At the rVV10 level, hexagonal tungsten molybdenum selenide (WMo3Se8) [P-6m2] shows a calculated lowest direct bandgap of 1.199 eV.

According to r2SCAN, tetragonal magnesium silver zinc selenide (MgAgZn2Se4) [I-42m] has a V/N of 24.4 A^3/atom.

At the HSE06 level, rhombohedral copper(I) nitrate [R-3c] shows a calculated energy gap of 2.06 eV.

At the HSE06 level, cubic Mg-Ti-Cu compound MgTiCu4 [F-43m] (constrained to the MgHfCu4 lattice) shows a lowest q = 0 optical phonon frequency ν_opt (minus sign if imaginary) of 82.14 cm-1.

At the PBEsol level, rhombohedral NbCu3S3Se [R3m] (remark: without LO-TO splitting) shows a highest Γ-point phonon frequency of 427 cm-1.

At the PET-OMat-S (machine-learned potential) level, tetragonal Ba-Sr-Ca-Li compound BaSrCa2Li [P4/mmm] shows a compression modulus of 13 GPa.

According to PBEsol, body-centered tetragonal indium (ε_biax = -1.5% in the (100) plane) has a density of states N(E) averaged over approximately EF ± 0.2 eV of 0.404 states/eV per atom, an average vF of 16.13 10⁵ m/s, a ħω_p (directional average) of 10.65 eV, a direction-averaged ρλ of 7.245 10⁻¹⁶ Ω m² and a direction-averaged in-plane stress σip (positive for tension) of -1.028 GPa. When unstrained In (I4/mmm) is measured, the plasma energy is 10.9 eV (unrestricted Drude plus two-Lorentz fit).

According to PET-OMat-S (machine-learned potential), Ru2CuPtO8 [Immm] has a V/N of 10.7 A^3/atom.

At the HSE06 level, KBiO2 [C2/c] (+3% biaxial strain in the (010) plane) shows a calculated energy gap of 2.69 eV.

At the r2SCAN level, BaIrRhB2 [I-4m2] shows an electron-phonon resistivity at 300 K of 33.2 uOhm cm.

According to PET-MAD-S 1.6 (machine-learned potential), trigonal Al6PAs2Sb3 [P3m1] has a lowest q = 0 optical phonon frequency ν_opt (minus sign if imaginary) of 37.01 cm-1, an average lattice thermal conductivity at 300 K of 24.88 W/mK, a κL (⊥ c, 300 K) of 29.00 W/mK, a κL along the c axis at 300 K of 16.62 W/mK and a mean κ_lat of the monoisotopic crystal at T = 300 K of 25.18 W/mK.

According to HSE12, orthorhombic Au-Cd-Ag compound Au6CdAg [Cmmm] has a V/N of 17.8 A^3/atom.